| compound | symmetry | system | observed | theory | remark | result |
|---|---|---|---|---|---|---|
| Sr2AgZn | Amm2 | - | - | PET-OMAD-S (machine-learned potential) | - | incompressibility 27 GPa |
| Pd3V | P63/mmc, No. 194 | Pt-for-Pd substitution, 1 in 18 | - | DFT-HSE06 | - | total magnetization of the cell 12.16 μ_B |
| chalcopyrite GaCuSe2 | I-42d, No. 122 | neutral native Ga interstitial, 32-atom cell, from the pure elements | - | DFT-PBEsol | - | E_form 2.33 eV |
| Rh5Ru4 | I4/mmm, No. 139 | Fe-for-Rh substitution (next to 8 Rh and 4 Ru), 1 in 15 | - | SOGGA | doubtful: it includes the strain energy of another functional's geometry | substitution energy 0.36 eV |
| Sn4CuAuPd2 | - | film with its surfaces parallel to the (10-10) planes, about 11 Å thick, with In for the outermost Sn | - | DFT-r2SCAN | doubtful | DOS within ~0.2 eV of EF 0.366 states/eV per atom |
| RuMoNb3 (010) | Cmcm, No. 63 | 16.1 Å film | - | DFT-HSE06 | - | calculated band-gap energy 0.00 eV |
| In5As2Sb3 (11-20) | R-3m, No. 166 | 6.1 Å film | - | DFT (LDA) | - | work function 4.34 eV |
| Ga3RhIr2Zr3 | P-62m, No. 189 | - | - | r2SCAN+SOC | - | calculated band-gap energy 0.00 eV |
| Al3GaAs4 | I-42m, No. 121 | neutral missing Al atom (site 2 of 2), 32-atom cell, from the pure elements | - | DFT-PBEsol | - | E_form 3.78 eV |
| Cu2Y2O5 (100) | C2/m, No. 12 | 11.5 Å film | - | r2SCAN+D3(BJ) | - | specific surface energy 1.00 J/m2 |
| Cd4Se3Te | Pm, No. 6 | neutral Te antisite on the Cd site (site 3 of 4), 32-atom cell | - | DFT-PBEsol | doubtful: the moment doesn't fit the electron count, so bands are partly filled on this k-mesh | total magnetization of the cell 1.39 μ_B; maximum local spin moment 0.385 μ_B |
| Y3GeTe2 | C2/m, No. 12 | - | - | DFT-r2SCAN | - | minimum atomic pair distance r_min 2.884 angstrom |
| Cu6Ca3As3Sb2P | P31m, No. 157 | - | - | MACE-MPA-0 (machine-learned potential) | doubtful: the cell and its end members may not have kept one structure | mixing energy relative to CaCu2AsSb and CaCu2AsP in the P3m1 structure -1.35 meV per atom |
| fcc YH2 | - | - | shear modulus = 56.6 GPa (polycrystal, resonant ultrasound spectroscopy), Young's modulus = 139 GPa (polycrystal, resonant ultrasound spectroscopy) | MACE-MPA-0 (machine-learned potential) | - | isotropic shear modulus μ (Hill approximation) 61.50 GPa; VRH-averaged elastic modulus E 151.4 GPa; elastic constant C11 145.0 GPa; elastic constant C12 68.08 GPa; elastic constant C44 84.21 GPa; isotropic Poisson ratio (VRH) 0.231 |
| Mn3WTi2 | P4/mmm, No. 123 | neutral W antisite on the Mn site (8-fold site), 24-atom cell, from the pure elements | - | DFT-PBEsol | - | E_form 1.29 eV |
| Sb2Te3 (100) | Fdd2, No. 43 | 9.9 Å film | bulk Sb2Te3 (R-3m): band gap = 0.3 eV (300 K) | DFT-r2SCAN | - | calculated band-gap energy 0.00 eV |